1. ordered Ga<sub>0.5</sub>Al<sub>0.5</sub>Te, neutral Ga antisite on the Te site (Ga<sub>Te</sub>) (next to 3 Ga) in a sheet, under -0.8% of biaxial strain in its plane, 36-atom cell: HSEsol (remark: doubtful) ionization energy 4.83 eV
2. tetradymite-type Sb2SeTe2 (R-3m), sheet, 2 layers: LDA ionization energy 5.01 eV
3. β-tin nitride(0001) surface, 3.5 Å film: PBE ionization energy 6.06 eV [experimental value: Sn3N4 (Fd-3m): ionisation energy 5.9 eV (film)]
4. monoclinic BaNCSCl(010) surface (#11), 4.6 Å film: RPBE ionization energy 6.32 eV
5. trigonal ordered PtSe<sub>0.25</sub>S<sub>1.75</sub> (#156), 2D sheet, 1 layer: PBE+D3(BJ) (remark: doubtful) ionization energy 6.30 eV
6. orthorhombic ordered Zr<sub>0.75</sub>Hf<sub>0.25</sub>Se<sub>2</sub> (#25), 2D sheet, 1 layer: HSE06@PBE (remark: doubtful) ionization energy 6.31 eV
7. HfSSe, neutral Hf vacancy (V<sub>Hf</sub>) (next to 4 S and 2 Se) in a sheet, 27-atom cell: PBEsol (remark: doubtful) ionization energy 6.24 eV
8. ferroelectric lithium niobate(11-20) surface (#161), 7.7 Å film: PBEsol ionization energy 7.20 eV
9. Cd3SSeTe (11-20) (P3m1), film 4.3 angstroms in thickness: HSE06 ionization energy 6.18 eV
10. m-hafnia(010) surface, 5.2 Å film: PBE ionization energy 3.85 eV
11. tetragonal TiHfSr<sub>2</sub>O<sub>6</sub>(100) surface (#87), 8.5 Å film: PBE ionization energy 6.01 eV
12. Ge2Sb2Te5 (Cm), (010) surface, 12.0 Å film: LDA ionization energy 4.82 eV
13. monoclinic ordered MoTe<sub>0.5</sub>S<sub>1.5</sub> (#8), 2D sheet, 2 layers: LDA (remark: doubtful) ionization energy 4.35 eV
14. Ge2PBr (Pmn21), sheet, 2 layers: HSE06@PBE ionization energy 5.72 eV
15. MgZnO2 (P4/mmm), (110) surface, 17.0 Å film: PBEsol ionization energy 4.56 eV
16. T2-Al<sub>2</sub>MgC<sub>2</sub>(10-11) surface, 7.9 Å film: PBEsol+D3 ionization energy 3.63 eV
17. monoclinic ordered GaTe<sub>0.25</sub>Se<sub>0.75</sub> (#10), 2D sheet, 2 layers: PBEsol+D3(BJ) ionization energy 5.25 eV
18. tetragonal silica (SiO<sub>2</sub>) (#82), (110) face, 18.5 Å film: PBE ionization energy 7.87 eV [experimental value: SiO2 (amorphous): ionisation energy 9.4 eV]
19. chalcopyrite cadmium germanium arsenide(110) surface (#122), 4.2 Å film: PBEsol ionization energy 5.36 eV
20. zinc-blende gallium nitride(110) surface, 14.6 Å film: WC ionization energy 5.73 eV [experimental value: GaN (P63mc): ionisation energy 7.5 eV (p-type; sum of electron affinity and band gap)]
21. monoclinic SnGeBi<sub>4</sub>Te<sub>8</sub> (#8), 2D sheet, 1 layer: PBEsol+D3(BJ) (remark: doubtful) ionization energy 5.07 eV
22. SnSb<sub>2</sub>Te<sub>4</sub>, neutral Te vacancy (V<sub>Te</sub>) (6-fold site) in a sheet, 28-atom cell: HSE06 (remark: doubtful) ionization energy 4.46 eV
23. CuPt-ordered Ga<sub>0.5</sub>Al<sub>0.5</sub>As(11-20) surface (#160), 4.0 Å film: HSE06@PBE ionization energy 5.82 eV
24. Mg3SSe2 (P3m1), (11-20) surface, 6.2 Å film: rSCAN ionization energy 6.20 eV
25. trigonal ordered HgSe<sub>0.5</sub>Te<sub>0.5</sub>(11-20) surface (#156), 11.2 Å film: PBE ionization energy 5.11 eV
26. BiSbTe<sub>3</sub>, 2D sheet: LAK ionization energy 5.21 eV
27. CuPt-ordered InGaAs2 (R3m), (11-20) surface, 6.3 Å film: HSEsol ionization energy 5.36 eV
28. monoclinic ordered GeS<sub>0.5</sub>Te<sub>0.5</sub>(010) surface (#8), 4.0 Å film: PBE0@PBE ionization energy 5.49 eV
29. sodium hexabromorhenate (Na<sub>2</sub>ReBr<sub>6</sub>), 2D sheet: HSE06 ionization energy 7.52 eV
30. K2PtCl6-type rubidium hexachlorotellurate(111) surface, 12.2 Å film: PBE ionization energy 6.25 eV
31. α-gallium(III) oxide(0001) surface, 9.1 Å film: PBE ionization energy 6.83 eV
32. rhombohedral SnCdS<sub>2</sub> (#160), 2D sheet, 1 layer: PBE+D3 (remark: doubtful) ionization energy 5.34 eV